{"compound": "CuCo3(PO4)4", "space_group": "Pm", "method": "r2SCAN+U", "energy of formation [eV per atom]": -1.82}
{"compound": "VB3", "space_group": "No. 166", "method": "DFT (r2SCAN)", "energy of formation [eV per atom]": -0.53}
{"compound": "NbV2W", "space_group": "P4/mmm", "method": "DFT (r2SCAN)", "energy of formation [eV per atom]": -0.01}
{"compound": "Fe4Y7C9", "space_group": "No. 12", "method": "DFT (r2SCAN)", "energy of formation [eV per atom]": -0.37}
{"compound": "La13Ag2", "space_group": "P-1", "method": "DFT (r2SCAN)", "energy of formation [eV per atom]": -0.06}
{"compound": "Sc2ErTl3Te6", "space_group": "No. 12", "method": "r2SCAN+rVV10", "energy of formation [eV per atom]": -1.12}
{"compound": "GaTi4C2P", "space_group": "No. 187", "method": "DFT (r2SCAN)", "energy of formation [eV per atom]": -0.98}
{"compound": "ZnAgMg", "space_group": "No. 71", "method": "DFT (r2SCAN)", "energy of formation [eV per atom]": -0.12}
{"compound": "Al2Se3", "space_group": "No. 44", "method": "r2SCAN+rVV10", "energy of formation [eV per atom]": -0.99, "experiment": "Al2Se3 (Cc): formation enthalpy = -569 kJ/mol (298 K, thermochemical tables)"}
{"compound": "Cr6C3N", "space_group": "No. 146", "method": "DFT (r2SCAN)", "energy of formation [eV per atom]": -0.07}
{"compound": "CsMnCr(CN)6", "space_group": "F-43m", "method": "DFT (r2SCAN)", "energy of formation [eV per atom]": -0.05}
{"compound": "Ti5MnTe10", "space_group": "No. 2", "method": "r2SCAN+rVV10", "energy of formation [eV per atom]": -0.81}